DFT results

orthorhombic Ba₅In₂Ga intermetallic (Pbam, no. 55)
functional: r²SCAN
formation energy from the elements: -0.38 eV/atom

tetragonal ordered Ba₀.₇₅Ca₀.₂₅Se (P4/mmm, no. 123)
functional: r2SCAN+rVV10
pressure derivative of the band gap: -50.1 meV/GPa
theoretical hydrostatic deformation potential of the gap (dE_g/dlnV): 2.13 eV
theoretical V(∂Eg^dir/∂V): 2.13 eV
incompressibility K: 42.5 GPa

tetragonal titanium gold silicide Ti₂AuSi₂ (P4/mbm, no. 127)
functional: r²SCAN
Bader partial charge averaged over Ti sites: 1.35 e
Bader partial charge averaged over Au sites: -1.31 e
Bader partial charge averaged over Si sites: -0.69 e

monoclinic Cu2 O10 P2 Pu1 (C2/m, no. 12)
functional: HSE06
theoretical smallest valence-to-conduction band separation at the same k-point: 3.36 eV

monoclinic rubidium cerium bismuth selenide Rb₃Ce₂BiSe₆ (C2/m, no. 12)
functional: r2SCAN+rVV10
largest sphere-integrated spin magnetic moment: 1.02 μB

rhombohedral B2 O6 Tl1 Y1 (R3̄, no. 148)
functional: r2SCAN shifted to the HSE06 gap
ordinary index no at 589 nm (E ⊥ c): 1.95
index of refraction for c-polarized light (589 nm): 1.84

tetragonal tantalum antimonide Ta₃Sb (P4/mmm, no. 123)
functional: r²SCAN
R(450 nm): 50 %
R(550 nm): 54 %
R(633 nm): 56 %
R(650 nm): 56 %

orthorhombic BaMg₆Zn₆ intermetallic (Immm, no. 71)
functional: r²SCAN
dNN(Zn–Zn): 2.69 Å
shortest Mg–Zn distance: 2.83 Å
dNN(Mg–Mg): 2.85 Å
shortest Ba–Mg distance: 3.36 Å

orthorhombic barium bismuth cobalt oxide Ba₂BiCoO₅ (Cmc2₁, no. 36)
functional: HSE06
theoretical smallest valence-to-conduction band separation at the same k-point: 2.61 eV
theoretical band gap with SOC: 2.58 eV

orthorhombic S1 Se3 Sn1 Zr1 (Pmn2₁, no. 31)
functional: r2SCAN+rVV10
Vzz(S): 5.59 ×10²¹ V/m²
asymmetry parameter of the electric field gradient at S: 0.16
absolute value of eQV_zz/h at the sulfur nucleus: 9.38 MHz
highest ν_NQR(S): 4.71 MHz

orthorhombic Nb1 O4 Sb1 (Pnna, no. 52)
functional: r²SCAN
absolute value of eQV_zz/h at the antimony nucleus: 444 MHz
highest ν_NQR(Sb): 129 MHz

hexagonal Ce1 H1 S1 (P6₃/mmc, no. 194)
functional: r²SCAN
CBM effective mass: 0.56 m₀

tetragonal Hf₄AlBi₂ intermetallic (I4/mcm, no. 140)
functional: r²SCAN
cell volume per atom: 23.2 Å^3/atom

chalcopyrite GaAs₀.₅P₀.₅
functional: r²SCAN
CBM effective mass: 0.18 m₀

K2Be2AmF8 (R-3m)
functional: HSE06
theoretical smallest valence-to-conduction band separation at the same k-point: 2.48 eV

orthorhombic Bi₂O₃ (bismuth trioxide) (Fdd2, no. 43)
functional: r²SCAN
cell volume per atom: 17.7 Å^3/atom
measured: Bi2O3 (P-421c): volume 16.88 Å³/atom (diffraction)